Simulation summary

Formula  Symmetry  System  Functional  Remark  Result  experimental value
beta-tungsten  -  -1.2% isotropic strain within the (110) plane  rMS-RPBEl  -  mean density of states in a window of roughly ±0.2 eV centred on E_F 0.302 states/eV per atom  -
MgN₄SnY₂  I4̄2m, no. 121  -  GW (G₀W₀@r2SCAN)  -  computed bandgap energy 1.99 eV  -
In₃NiSr  Fmm2, no. 42  -  HSE06  -  computed bandgap energy 0.00 eV  -
MgZnO2  Cmmm  +1.5% biaxial strain in the (001) plane  r2SCAN  -  strain energy 2.436 meV per atom; mean biaxial stress (tension positive) 2.222 GPa  -
NiPtSi  P3m1, no. 156  -  HSE06  -  computed bandgap energy 0.00 eV  NiPtSi (P-62m): band gap = 0 eV (metallic, no gap)
Br₆LiNaSn₂  R3, no. 146  -  PBEsol  -  c13 14.12 GPa; c33 24.01 GPa; c44 7.42 GPa; Voigt-Reuss-Hill Poisson ratio ν_VRH 0.370; aggregate compressional wave velocity V_P 2.448 km/s; transverse wave speed c_T in a polycrystalline solid 1.112 km/s  -
CaGaMgSr  F4̄3m, no. 216  -  r2SCAN  -  formation energy per atom -0.23 eV per atom  -
Cs2CaCd2S4  C2/m  -1.2% uniaxial strain along [100]  r2SCAN  -  computed direct gap E_g,dir 2.458 eV  -
InSb₂Se  P1̄, no. 2  -  PBEsol  -  lowest q = 0 optical phonon frequency ν_opt (minus sign if imaginary) 14.52 cm^-1  -
B1 strontium sulphide  -  +0.8% strain applied along the [111] axis  AM05  -  cell volume per atom 27.3 A^3/atom  unstrained SrS (Fm-3m): volume = 27.27 Å³/atom (diffraction)
BrCl₂CsHg  P2₁/m, no. 11  -  PBEsol+D3  -  m_e* 0.67 m_e  -
TiVCSi  P-3m1  -  PBEsol  -  lowest q = 0 optical phonon frequency ν_opt (minus sign if imaginary) 128.5 cm^-1; phonon-limited basal-plane resistivity at room temperature 12.11 μΩ cm; phonon-limited resistivity along the c axis at room temperature 32.63 μΩ cm; λ 0.242; electronic mean free path ℓ at room temperature 10.11 nm  -
anatase TiO2  I41/amd  -1% biaxial strain in the (100) plane  PET-MAD-S 1.6 (machine-learned potential)  -  cell volume per atom 11.2 A^3/atom  unstrained TiO2 (I41/amd): volume = 11.37 Å³/atom (298 K, diffraction)
LiMnSb  P4/nmm, no. 129  -  r2SCAN  not the ground state  mean density of states in a window of roughly ±0.2 eV centred on E_F 0.262 states/eV per atom; spin polarisation in the vicinity of the Fermi level -53.77 %; maximum site-projected spin moment 4.569 Bohr magnetons  -
MoN₃Y  Ama2, no. 40  -1.5% isotropic strain within the (010) plane  PBEsol  -  lowest q = 0 optical phonon frequency ν_opt (minus sign if imaginary) 86.48 cm^-1; average high-frequency dielectric constant 8.594; directionally averaged long-wavelength refractive index 2.932  -
FeAsO4  I41md  -  vdW-DF-C09  -  computed bandgap energy 0.00 eV  -